Within GW (G0W0 from PBE), YAl3N4 [Cmmm, no. 65] ((001) biaxial strain, ε = +3%) is found to have a calculated min. direct gap of 2.700 eV.
Within PBE+D3(BJ), PtSSe [C2/m] (-1.5% uniaxial strain along [001]) is found to have a lattice parameter a of 11.62 Å, a lattice parameter b of 3.683 Å, a cell length c of 6.250 Å, a density of 9.023 g/cc, a ⟨d_NN⟩ of 2.427 Å and a min. S–1NN distance of 2.377 Å.
AlB5P6 [Amm2, no. 38] (at 1.5 gigapascals) was studied in GFN1-xTB (tight binding), where its average volume per atom equals 16.4 Å³ per atom.
Cd2SeTe [P3m1] was studied in PBE+rVV10L, where its average volume per atom equals 32.3 Å³ per atom.
Within GGA-PBE, IrCu3 [Pmm2, no. 25] is found to have a calculated bandgap of 0.00 eV.
InAlPSb [R3m, no. 160] ((0001) biaxial strain, ε = -1%) was studied in HSE06, where its calculated min. direct gap equals 0.755 eV.
SrN2 [I4/mmm] was studied in rev-vdW-DF2, where its minimum optical phonon frequency ω_min at the Γ point (imaginary modes negative) equals 245.7 cm^-1.
Within GGA-PBEsol, Sr2HfRuO6 [I4/m, no. 87] ((100) biaxial strain, ε = +1%) is found to have a DOS within ~0.2 eV of E_F of 0.272 states/eV per atom, a spin polarization near the Fermi level of -93.46 %, a maximum local spin moment of 1.382 μ_B, an E_strain of 2.371 meV per atom and an average in-plane stress (tensile positive) of 3.187 GPa.
Within GFN1-xTB (tight binding), Ga4PAs2Sb [Cm, no. 8] is found to have a minimum optical phonon frequency ω_min at the Γ point (imaginary modes negative) of 33.96 cm^-1.
Ga2AlNAs2 [P3m1, no. 156] ((0001) biaxial strain, ε = -1.5%) was studied in TPSS, where its DOS within ~0.2 eV of E_F equals 0.102 states/eV per atom.
alpha-selenium(I) bromide ((010) biaxial strain, ε = +1.6%) was studied in rev-vdW-DF2, where its average volume per atom equals 29.3 Å³ per atom. Measurements on unstrained SeBr (Aea2) find a volume of 31.48 Å³/atom (diffraction).
Sr2HfTiO6 [P4/mmm, no. 123] was studied in GGA-PBE, where its average volume per atom equals 13.2 Å³ per atom.
A 2D sheet of scandium sesquitelluride was studied in HSE06, where its calculated min. direct gap equals 1.907 eV.
CdCuCl4 [I-4] was studied in GGA-PBEsol, where its average volume per atom equals 27.0 Å³ per atom.
Within EAM (force field), L10 PtFe [P4/mmm, no. 123] is found to have an average volume per atom of 12.8 Å³ per atom. When it is measured, the volume is 13.70 Å³/atom (diffraction).
Sn5Ge2Si3 [R3m, no. 160] was studied in GFN1-xTB (tight binding) (remark: without LO-TO splitting), where its highest optical phonon frequency at Γ equals 426 cm^-1.
Sn3Si2 [R3m, no. 160] was studied in GGA-PBE (remark: doubtful), where its DOS within ~0.2 eV of E_F equals 0.056 states/eV per atom.
Within r2SCAN+D4, MgZn6O7 [Imm2] (+3% biaxial strain in the (001) plane) is found to have a calculated bandgap of 1.27 eV.
MgZnSSe [P3m1, no. 156] was studied in PBEsol+U, where its calculated bandgap equals 2.08 eV.
Within HSE06@PBE, Zn6STe5 [Cm] is found to have a calculated min. direct gap of 1.540 eV.
Within PET-OMAD-S (machine-learned potential), Ga2AlPAs2 [I-4m2, no. 119] ((100) biaxial strain, ε = -2.4%) is found to have an average volume per atom of 21.2 Å³ per atom.
C54 titanium disilicide (uniaxial strain ε = +1% along [001]) was studied in PET-OMAD-S (machine-learned potential), where its E_strain equals 1.372 meV per atom and its uniaxial normal stress (compression negative) equals 3.262 GPa.
cubic perovskite calcium hafnium oxide (at 4 gigapascals) was studied in GGA-PBE, where its average volume per atom equals 13.7 Å³ per atom.
Mg2Sc [P63/mmc] was studied in GGA-PBEsol, where its formation energy from the elements equals 0.03 eV/atom.